| Crystal | Space group | Case | Functional | Remark | Result | observed |
|---|---|---|---|---|---|---|
| CoRh2S4 | Fd-3m, no. 227 | - | DFT (r2SCAN) | - | mean atomic volume 15.8 Å3/atom | - |
| rosiaite-type PbSb2O6 | - | - | hybrid DFT (HSE06) | - | calculated electronic band gap 3.37 eV | optical gap 3.54 eV (taking the edge as indirect, at an unstated temperature, by diffuse reflectance, on a powder) |
| (110) CaScHf2N4 surface | Imma, no. 74 | film thickness 9.1 Å | DFT (r2SCAN) | - | electronic DOS in a window of about ±0.2 eV centered on the Fermi energy 0.143 states/eV per atom | - |
| Mn2Pd3 | I4/mmm | - | DFT (r2SCAN) | not the ground state | electronic DOS in a window of about ±0.4 eV centered on the Fermi energy 0.369 states/eV per atom; spin polarization near the Fermi level -31.11 %; maximum spin magnetic moment on a single atom 4.217 Bohr magnetons | Mn2Pd3 (phase not stated): ordered moment 4.3 μB (for Mn, neutron diffraction) |
| ordered BaZr0.5Ti0.5O3 | P4mm, no. 99 | Sc_Ti defect, site fraction 1/4 | DFT (r2SCAN) | - | lattice parameter a 5.809 Å; lattice constant c 4.182 Å; average nearest-neighbor distance at the 5-coordinate dopant site 2.090 Å; change in average atomic volume 1.145 % | - |
| CaO2 | Immm, no. 71 | - | HISS | - | mean atomic volume 12.6 Å3/atom | - |
| ordered Hf0.8Zr0.2S1.8Te0.2 | P3m1, no. 156 | neutral V_S defect (site 8 of 9), 45 atoms per supercell, pure elements as reference | optB88-vdW | doubtful: it includes the strain energy of another functional's geometry | energy of formation 3.86 eV | - |
| CsAuTeSe2 | C2/c, no. 15 | - | hybrid DFT (HSE06) | - | calculated width of the largest electronic gap close to EF 1.819 eV; calculated ε(lowest unoccupied) − ε(highest occupied) 1.819 eV | - |
| (100) Ca2SnO4 surface | Pbam, no. 55 | film thickness 14.3 Å | DFT (r2SCAN) | - | specific surface energy 1.76 J/m^2 | - |
| Cs4H3Br | Pmmm | - | hybrid DFT (HSE06) | doubtful | CBM effective mass 0.62 m_0 | - |
| (100) ScZr2In3 surface | Cmmm, no. 65 | film thickness 6.6 Å | MS0 | - | electronic DOS in a window of about ±0.2 eV centered on the Fermi energy 1.173 states/eV per atom | - |
| RbLiSnBrCl5 | P1, no. 1 | - | AM05 | - | RbLiSnCl6–RbLiSnBr6 mixing energy (P312 endmembers as reference) -0.930 meV/atom | - |
| ordered AuBr0.5I0.5 | - | Cl_I defect in a sheet, site fraction 1/9 | rMS-RPBEl | doubtful | electron affinity 2.76 eV | - |
| Sc2Ga2GeO8 | C2/m, no. 12 | neutral V_Sc defect, 26 atoms per supercell, pure elements as reference | DFT-PBEsol | - | energy of formation 12.80 eV | - |
| rock-salt InAs | Fm-3m, no. 225 | Hg_In defect, site fraction 1/16 | HSE03 | doubtful: this method may have relaxed the cell to another structure than the given one | electronic DOS in a window of about ±0.4 eV centered on the Fermi energy 0.436 states/eV per atom | - |
| Sr2RuPt3Ge4 | P-4m2, no. 115 | Ag_Pt defect (4-fold site), site fraction 1/9 | r2SCAN+rVV10 | doubtful: it includes the strain energy of another functional's geometry | substitution energy E_sub 1.85 eV | - |